Q: What does GGA-PBEsol give for Au₃Na₂KAs₂ [R3̄m]?
A: The unit-cell edge length a is 5.759 Å, the lattice parameter c is 19.55 Å, the theoretical density is 7.325 g/cm3, the nearest-neighbor distance averaged over all atoms is 2.776 Å and the average distance from As to its 3 nearest neighbors is 2.523 Å.

Q: What does r²SCAN give for B substituting for N (B_N) (site 2 of 3) in VTi₃CN₃ [R3m] (on 1 of 12 sublattice sites)?
A: The unit-cell edge length a is 2.990 Å, the lattice parameter c is 29.30 Å, the average nearest-neighbor distance at the 6-coordinate dopant site is 2.117 Å and the relative variation of the volume per atom is 0.819 %.

Q: What does r²SCAN give for Co₅V₄ [I4/mmm]?
A: The unit-cell edge length a is 7.631 Å, the lattice parameter c is 3.489 Å, the theoretical density is 8.147 g/cm3, the nearest-neighbor distance averaged over all atoms is 2.412 Å and the shortest interatomic contact is 2.396 Å.

Q: What does r2SCAN+D3(BJ) give for As substituting for Te (As_Te) (site 3 of 4) in VMo₃S₄Te₄ [Pm] (on 1 of 8 sublattice sites)?
A: The unit-cell edge length a is 5.807 Å, the lattice parameter b is 3.346 Å, the lattice parameter c is 12.94 Å, the average nearest-neighbor distance at the 3-coordinate dopant site is 2.559 Å and the relative variation of the volume per atom is -1.880 %.

Experimentally, Rb2SiF6 (Fm-3m) has a = 8.47 Å (J1_1 (K2PtCl6 type), diffraction) and a density of 3.332 g/cm³ (293 K).
Task: estimate the r²SCAN result for Rb₂SiF₆ [Fm3̄m].
Answer: unit-cell edge length a 8.386 Å, theoretical density 3.526 g/cm3, nearest-neighbor distance averaged over all atoms 1.989 Å and shortest interatomic contact 1.702 Å

Task: estimate the r²SCAN result for vanadium substituting for Mo in AlMo₂TiC₂ MAX phase (x_V = 6.25%).
Answer: unit-cell edge length a 2.983 Å, lattice parameter c 18.73 Å, average nearest-neighbor distance at the 3-coordinate dopant site 2.034 Å and relative variation of the volume per atom -0.381 %

Q: What does HSE give for H substituting for O (HO) (site 3 of 4) in LuYGe₂O₇ [C2] (on 1 of 21 sublattice sites)?
A: The unit-cell edge length a is 6.920 Å, the lattice parameter b is 9.158 Å, the lattice parameter c is 4.985 Å, the average nearest-neighbor distance at the 2-coordinate dopant site is 1.745 Å and the relative variation of the volume per atom is 0.971 %.

Q: What does r²SCAN give for Sb substituting for Pd (SbPd) in PdTiGe [P6̄2m] (on 1 of 9 sublattice sites)?
A: The unit-cell edge length a is 6.632 Å, the lattice parameter c is 3.789 Å, the average nearest-neighbor distance at the 4-coordinate dopant site is 2.771 Å and the relative variation of the volume per atom is 2.447 %.

Q: What does r²SCAN give for Au substituting for Zn (AuZn) (site 1 of 4) in Zn₄Cd₂S₃Se₃ [Pm] (on 1 of 8 sublattice sites)?
A: The unit-cell edge length a is 7.063 Å, the lattice parameter b is 3.950 Å, the lattice parameter c is 9.975 Å, the average nearest-neighbor distance at the 4-coordinate dopant site is 2.531 Å and the relative variation of the volume per atom is 0.995 %.

Task: estimate the r²SCAN result for In substituting for Cd (InCd) (next to 1 S, 2 Se and 1 Te) in ordered CdS₀.₂Se₀.₂Te₀.₆ [P1] (on 1 of 15 sublattice sites).
Answer: unit-cell edge length a 4.514 Å, lattice parameter b 6.321 Å, lattice parameter c 11.90 Å, average nearest-neighbor distance at the 4-coordinate dopant site 2.767 Å and relative variation of the volume per atom 1.261 %

Task: estimate the GGA-PBEsol result for Ge substituting for Al (GeAl) (site 2 of 2) in ordered In₀.₅Al₀.₅N [P3m1] (at a (0001) biaxial strain of -0.75% (ordered structure's axes), site fraction 1/8).
Answer: unit-cell edge length a 3.287 Å, lattice parameter c 11.01 Å, average nearest-neighbor distance at the 4-coordinate dopant site 1.952 Å and relative variation of the volume per atom 0.904 %

Task: estimate the r²SCAN result for Ni substituting for Al (NiAl) in Al₂ZnTe₄ [P4̄2m] (on 1 of 8 sublattice sites).
Answer: unit-cell edge length a 5.934 Å, lattice parameter c 6.066 Å, average nearest-neighbor distance at the 4-coordinate dopant site 2.534 Å and relative variation of the volume per atom -0.927 %

Task: estimate the r²SCAN result for Mg4Zn3O7 [Imm2].
Answer: unit-cell edge length a 2.996 Å, lattice parameter b 4.230 Å and lattice parameter c 20.95 Å

Task: estimate the r²SCAN result for NiCa₂ [P1̄].
Answer: unit-cell edge length a 3.969 Å, lattice parameter b 6.010 Å, lattice parameter c 7.697 Å, theoretical density 2.648 g/cm3, nearest-neighbor distance averaged over all atoms 2.708 Å and average distance from Ca to its 3 nearest neighbors 2.928 Å

When HfO2 (phase not stated) is measured, the density is 10.108 g/cm³ (X-ray diffraction).
Q: What does HSE give for HfO₂ [Pmn2₁]?
A: The unit-cell edge length a is 3.404 Å, the lattice parameter b is 5.124 Å, the lattice parameter c is 3.766 Å, the theoretical density is 10.64 g/cm3, the nearest-neighbor distance averaged over all atoms is 2.065 Å and the shortest interatomic contact is 2.055 Å.

Q: What does r²SCAN give for SrCuSi3 [I4mm]?
A: The unit-cell edge length a is 4.263 Å and the lattice parameter c is 9.855 Å.

When Fe2Ge3 (P-4c2) is measured, a = 5.599, c = 8.953 Å (single crystal, 298 K, single-crystal X-ray diffraction).
Q: What does r²SCAN give for Fe2Ge3 [P-4c2]?
A: The unit-cell edge length a is 5.486 Å and the lattice parameter c is 8.887 Å.

Q: What does r2SCAN+rVV10 give for Li substituting for Zr in 1T-ZrTe2 [P-3m1] (1 in 9)?
A: The unit-cell edge length a is 3.991 Å, the lattice parameter c is 6.624 Å, the average nearest-neighbor distance at the 6-coordinate dopant site is 2.945 Å and the relative variation of the volume per atom is -1.129 %.

Task: estimate the GGA-PBEsol result for NaK₂SbO₄ [I4̄].
Answer: unit-cell edge length a 6.105 Å, lattice parameter c 7.854 Å, theoretical density 3.255 g/cm3, nearest-neighbor distance averaged over all atoms 2.156 Å and shortest interatomic contact 1.896 Å

Q: What does r²SCAN give for a sheet of Ti2ZrMoSe8?
A: The unit-cell edge length a is 6.225 Å, the lattice parameter b is 7.201 Å and the thickness excluding van der Waals radii is 3.152 Å.

Task: estimate the r2SCAN+D3(BJ) result for In2Sb2Se3Te3 [P1].
Answer: unit-cell edge length a 4.097 Å, lattice parameter b 7.144 Å and lattice parameter c 10.22 Å

Q: What does r²SCAN give for PtNiRuTi [Pmmm]?
A: The unit-cell edge length a is 3.619 Å, the lattice parameter b is 3.779 Å, the lattice parameter c is 3.951 Å, the theoretical density is 12.38 g/cm3, the nearest-neighbor distance averaged over all atoms is 2.616 Å and the average distance from Ti to its 12 nearest neighbors is 2.676 Å.

Task: estimate the r²SCAN result for Si substituting for Ga (SiGa) (site 3 of 3) in AlGa₃NP₃ [Pmm2] (on 1 of 12 sublattice sites).
Answer: unit-cell edge length a 3.695 Å, lattice parameter b 3.698 Å, lattice parameter c 10.40 Å, average nearest-neighbor distance at the 4-coordinate dopant site 2.255 Å and relative variation of the volume per atom -0.192 %

Q: What does r²SCAN give for P substituting for C (PC) (site 4 of 4) in GeSi₃C₃Sn [C2] (on 1 of 12 sublattice sites)?
A: The unit-cell edge length a is 10.75 Å, the lattice parameter b is 4.880 Å, the lattice parameter c is 9.676 Å, the average nearest-neighbor distance at the 4-coordinate dopant site is 2.320 Å and the relative variation of the volume per atom is 3.347 %.